Computed values

crystal  symmetry  case  theory  calculated VBM–CBM gap [eV]  expt.
MgZn3O4  Amm2, No. 38  (010)-oriented surface, 4.0 Å film  PBE+D3  0.00  Mg0.25Zn0.75O (alloy, wurtzite, P63mc): band gap 3.8 eV (film, 300 K, optical absorption)
WSSe  R3m, No. 160  two-dimensional (2D) nanosheet, 2 layers  revPBE  0.98  WSSe (R3m): optical gap 1.77 eV (film, 1 layer, 295 K, micro-photoluminescence peak)
InGa3P2As2  Cm, No. 8  -  HSE06@PBE  1.51  -
Mg2ZnO3  C2/m, No. 12  (100)-oriented surface, 12.8 Å film  HSE06@PBE  4.14  -
GaAlAs2  Pmn2_1, No. 31  (110)-oriented surface, 7.2 Å film  GLLB-SC  1.25  -
vacancy-ordered double perovskite cesium hexachlorostannate  Fm-3m, No. 225  (111)-oriented surface, 12.4 Å film  revTPSS  3.15  bulk Cs2SnCl6 (Fm-3m): optical gap 4.53 eV (powder, diffuse reflectance)
orthorhombic zinc germanium nitride  -  (100)-oriented surface, 5.4 Å film  HSE06@PBE  2.85  bulk ZnGeN2 (Pna21): band gap 3.2 eV (powder, diffuse reflectance at room temperature)
B2TaNbO8  I-4m2  -  HSEsol  4.50  -
sphalerite zinc selenide  -  (110)-oriented surface, 8.1 Å film  HSE06 hybrid DFT  2.90  bulk ZnSe (zincblende, F-43m): band gap 2.7 eV (298 K)
TiSnS4  C2/m, No. 12  two-dimensional (2D) nanosheet, 1 layer  r2SCAN+rVV10  0.29  -
Bi3Sb3Se4Te5  Cm, No. 8  two-dimensional (2D) nanosheet, 2 layers  PBE+D3(BJ)  0.42  -
MgZn2HgTe4  I-42m, No. 121  -  DFT (PBEsol)  0.96  -